When tetradymite-type Sb2SeTe2 (biaxial ε∥ = +1.5%, (0001) plane) is calculated with LDA (remark: without LO-TO splitting), the highest-frequency Γ mode without LO–TO splitting is 179 cm-1. Experiment gives unstrained Sb2SeTe2 (rhombohedral tetradymite-type, R-3m) a highest zone-centre phonon of 168 cm⁻¹ (300 K, polarised micro-Raman). When Al3P2As (Imm2) (uniaxial strain ∥ [001]: -1%) is calculated with PBEsol (remark: without LO-TO splitting), the highest-frequency Γ mode without LO–TO splitting is 433 cm-1. We ran PET-OMat-S (machine-learned potential) on GeFe2O4 (I-42m) (remark: not the ground state; doubtful: it relaxed to a cell whose proportions differ from the given one's by over 8%; without LO-TO splitting) and found that its highest-frequency Γ mode without LO–TO splitting is 689 cm-1. In the lab, GeFe2O4 (Fd-3m) shows a highest zone-centre phonon of 756 cm⁻¹ (Raman). We ran r2SCAN on L12 AuPd3 (remark: without LO-TO splitting) and found that its highest-frequency Γ mode without LO–TO splitting is 201 cm-1. When Os2AuZn4Ga (R-3m) is calculated with PET-OMAD-S (machine-learned potential) (remark: without LO-TO splitting), the highest-frequency Γ mode without LO–TO splitting is 207 cm-1. We ran r2SCAN on LaAu2 (P6/mmm) (remark: without LO-TO splitting) and found that its highest-frequency Γ mode without LO–TO splitting is 133 cm-1. When B2PN (P-4m2) (biaxial ε∥ = -0.8%, (001) plane) is calculated with PET-OMat-S (machine-learned potential) (remark: without LO-TO splitting), the highest-frequency Γ mode without LO–TO splitting is 907 cm-1. When Cd2HgS2Se (P3m1) (+0.8% biaxial strain in the (0001) plane) is calculated with Stillinger-Weber (force field) (remark: without LO-TO splitting), the highest-frequency Γ mode without LO–TO splitting is 366 cm-1. We ran PBE on LaY4N5 (R-3m) (+2% biaxial strain in the (0001) plane, other dimensions held) (remark: without LO-TO splitting) and found that its highest-frequency Γ mode without LO–TO splitting is 504 cm-1. We ran LDA on ZnSnO2 (P4mm) (remark: without LO-TO splitting) and found that its highest-frequency Γ mode without LO–TO splitting is 553 cm-1. We ran MACE-MPA-0 (machine-learned potential) on CoPtSi2 (P21) (remark: without LO-TO splitting) and found that its highest-frequency Γ mode without LO–TO splitting is 341 cm-1. We ran PBEsol on Cd2PI (R3m) (remark: without LO-TO splitting) and found that its highest-frequency Γ mode without LO–TO splitting is 301 cm-1. When zinc-blende indium antimonide (F-43m) (biaxial ε∥ = -1%, (111) plane) is calculated with PBE (remark: without LO-TO splitting), the highest-frequency Γ mode without LO–TO splitting is 168 cm-1. Experiment gives unstrained InSb (zincblende, F-43m) a highest zone-centre phonon of 179.6 cm⁻¹ (300 K, polarized micro-Raman). When rock-salt SiC (Fm-3m) (+1% biaxial strain in the (001) plane) is calculated with GFN1-xTB (tight binding) (remark: without LO-TO splitting), the highest-frequency Γ mode without LO–TO splitting is 352 cm-1. In experiments on unstrained SiC (3C (zinc blende), F-43m), the highest zone-centre phonon is 797.5 cm⁻¹ (292 K, FTIR reflectance). When Na3As (sodium arsenide) (P63/mmc) is calculated with MACE-MPA-0 (machine-learned potential) (remark: without LO-TO splitting), the highest-frequency Γ mode without LO–TO splitting is 206 cm-1. When ordered ZnS0.5Se0.5 (Pmn21) ((010)-plane biaxial strain: +1.6%, cell clamped out of plane) is calculated with PBEsol (remark: without LO-TO splitting), the highest-frequency Γ mode without LO–TO splitting is 303 cm-1. When ordered Sn0.5Ge0.25Si0.25 (P3m1) (biaxial ε∥ = +0.75%, (0001) plane) is calculated with PBE (remark: without LO-TO splitting), the highest-frequency Γ mode without LO–TO splitting is 314 cm-1. When Cd2AsCl (P3m1) is calculated with PW91 (remark: without LO-TO splitting), the highest-frequency Γ mode without LO–TO splitting is 198 cm-1. When PbCaZrRuO6 (F-43m) is calculated with SevenNet-l3i5 (machine-learned potential) (remark: without LO-TO splitting), the highest-frequency Γ mode without LO–TO splitting is 842 cm-1. We ran MACE-MPA-0 (machine-learned potential) on Ni2PI (R-3m) (remark: doubtful: it relaxed to a cell whose proportions differ from the given one's by over 8%; without LO-TO splitting) and found that its highest-frequency Γ mode without LO–TO splitting is 300 cm-1. When delafossite AuAlO2 (R-3m) is calculated with SevenNet-0 (machine-learned potential) (remark: without LO-TO splitting), the highest-frequency Γ mode without LO–TO splitting is 659 cm-1. When Ga3AsP2O12 (C2) ((100)-plane biaxial strain: +1.6%, cell clamped out of plane) is calculated with r2SCAN (remark: without LO-TO splitting), the highest-frequency Γ mode without LO–TO splitting is 1184 cm-1. When GeSi2 (P-3m1) (biaxial ε∥ = -1%, (0001) plane) is calculated with LDA (remark: without LO-TO splitting), the highest-frequency Γ mode without LO–TO splitting is 505 cm-1. When AgCuAl2 (P-6m2) is calculated with PET-OMat-S (machine-learned potential) (remark: without LO-TO splitting), the highest-frequency Γ mode without LO–TO splitting is 280 cm-1.